Measurements on AgBr (Fm-3m) find a C44 of 7.3 GPa (single crystal, 298 K). At the B3LYP level, bromargyrite (AgBr) shows a C33 of 41.7 GPa, a C44 of 9.4 GPa and a C66 of 9.4 GPa. Experiment gives AlP (F-43m) a cohesive energy of 198 kcal/mol (zincblende). At the r2SCAN meta-GGA level, zincblende AlP in #216 shows a cohesive energy per atom of 4.24 eV/atom. Experimentally, AlTiCo2 (Fm-3m) has a formation enthalpy of -220 kJ/mol (powder, 298 K, high-temperature direct synthesis calorimetry). According to RPBE, L21 AlTiCo2 has an E_f of -0.59 eV/atom. In experiments on EuF3 (Pnma), the formation enthalpy is -1571 kJ/mol (298 K). At the RPBE level, EuF3 in Pnma (remark: it relaxed far from the starting structure) shows an E_f of -3.46 eV/atom. As measured, GaCuS2 (I-42d) has a bulk modulus of 96 GPa. At the revPBE, under hydrostatic pressure level, chalcopyrite GaCuS2 shows a K0 of 69 GPa. Experiment gives AgZr (P4/nmm) a volume of 19.85 Å³/atom (diffraction). At the r2SCAN0 level, B11 AgZr shows a volume per atom of 19.9 Å³/atom. In experiments on RbI (Fm-3m), a = 7.33 Å (rock salt, 298 K). At the PBE0 level, rocksalt RbI shows a unit-cell edge length a of 7.445 Å. As measured, FeGdO3 (Pnma) has a bulk modulus of 182 GPa (FeGdO3-type perovskite, isothermal, from high-pressure compression). At the r2SCAN+D4 level, orthorhombic FeGdO3 shows a K0 of 193 GPa.